Computed values

| Compound | Space group | System | Method | Remark | Result | expt. |
|---|---|---|---|---|---|---|
| ordered SnSe1.5S0.5 | C2 | - | PET-OMat-S+D3(BJ) (machine-learned potential) | doubtful: it relaxed to a cell whose proportions differ from the given one's by over 8% | arithmetic mean of the Voigt and Reuss shear moduli 12.89 GPa; E_VRH 31.62 GPa; Γ-point frequency of the computational cell's topmost phonon branch 315.0 1/cm; excess enthalpy over a mechanical mixture of I-42d SnSe2 and I-42d SnS2 2.601 meV atom⁻¹; polycrystalline Poisson's ratio ν (Hill average) 0.226; longitudinal wave speed c_L in a polycrystal 2.737 km s⁻¹ | - |
| SrZnSb | C2/m | - | DFT (PBEsol) | - | calculated band-gap energy 0.3 eV | - |
| SiSe2 | P41212 | - | AM05 | - | density of electronic states g(E) within roughly 0.4 eV on either side of the Fermi level 0.228 states/eV per atom | - |
| C54 TiGe2 | Fddd | -1% strain applied along the [001] axis | DFT (LDA) | - | frequency of the lowest Γ-point optical mode (negative values denote imaginary frequencies) 91.74 1/cm | - |
| TaZrTi2N4 | Pmm2 | - | DFT (PBEsol) | - | room-temperature resistivity 22 uOhm cm | - |
| Zr3CoZn2 | P4/mmm | - | DFT (LDA) | not the ground state; doubtful | density of electronic states g(E) within roughly 0.2 eV on either side of the Fermi level 0.654 states/eV per atom | - |
| Ga3NP2 | Imm2 | constrained to the Al3NP2 lattice | HSEsol | - | calculated band-gap energy 1.2 eV | - |
| Ag3NO3S | R3c | - | hybrid DFT (HSE06) | - | calculated density 5.776 g/cc; mean NN distance 1.740 Å; lattice constant a 8.411 Å; lattice constant c 11.76 Å; mean separation ⟨d⟩ between sulfur and its 4 closest neighbors 1.507 Å | - |
| Ti6ReMoNi4 | I4/mmm | - | DFT (r2SCAN) | - | formation energy per atom -0.4 eV atom⁻¹ | - |
| CsSiH2 | C2 | - | DFT (PBEsol) | doubtful | hole effective mass (harmonic mean over directions) 3.541 m₀ | - |
| CdGaAsS | R3m | - | hybrid DFT (HSE06) | - | effective mass of electrons 0.09 m₀ | - |
| La3Au3SbP2H3 | R3 | constrained to the La3Au3SbAs2H3 lattice | DFT (PBEsol) | - | calculated band-gap energy 0.3 eV | - |
| LaPtAsO6 | P312 | - | DFT (r2SCAN) | - | frequency of the lowest Γ-point optical mode (negative values denote imaginary frequencies) 117.2 1/cm; mean high-frequency relative permittivity 4.655; n_∞ (orientational average) 2.158; linear birefringence (e-ray index minus o-ray index) -0.235 | - |
| 2H-WSe2 | P63/mmc | - | PET-OMAD-S+D3(BJ) (machine-learned potential) | - | cell volume per atom 19 A^3/atom | volume = 20.26 Å³/atom (diffraction) |
| TaB | Cmcm | +1.5% uniaxial strain along [001] | DFT (PBEsol) | - | cell volume per atom 11 A^3/atom | unstrained TaB (Cmcm): volume = 11.21 Å³/atom (diffraction) |
| LaZrCo2Ge2 | P-3m1 | - | DFT (r2SCAN) | without LO-TO splitting | maximum zone-center phonon frequency (no LO-TO splitting) 241 1/cm | - |
| ordered Cd0.75Zn0.25S0.25Te0.75 | R3m | biaxially strained by +1.5% in the (11-20) plane | PET-OMat-S+D3(BJ) (machine-learned potential) | - | cell volume per atom 31 A^3/atom | - |
| MoRu3Si2 | P4/mmm | - | SG4 | - | frequency of the lowest Γ-point optical mode (negative values denote imaginary frequencies) 91.84 1/cm | - |
| Zr2PdSi2 | P4/mbm | - | PET-OMat-S (machine-learned potential) | - | cell volume per atom 17 A^3/atom | - |
| CsCl-type CsI | Pm-3m | 0.5 GPa | DFT (PBEsol) | without LO-TO splitting | maximum zone-center phonon frequency (no LO-TO splitting) 65 1/cm | CsI (Pm-3m) at ambient pressure: highest zone-centre phonon = 63.71 cm⁻¹ (measured phonon dispersion) |
| LaScNb2O8 | I-4 | - | hybrid DFT (HSE06) | - | cell volume per atom 12 A^3/atom | - |
| orthorhombic KNbO3 | - | biaxially strained by +0.8% in the (010) plane | optB88-vdW | - | strain energy per atom 1.624 meV atom⁻¹; average in-plane stress (tensile positive) 2.429 GPa | - |
| ZrTiGeS6 | P3m1 | - | r2SCAN+rVV10 | - | cell volume per atom 21 A^3/atom | - |
| EuTi2Ir2 | I4/mmm | - | HSE12s | - | calculated band-gap energy 0.0 eV | - |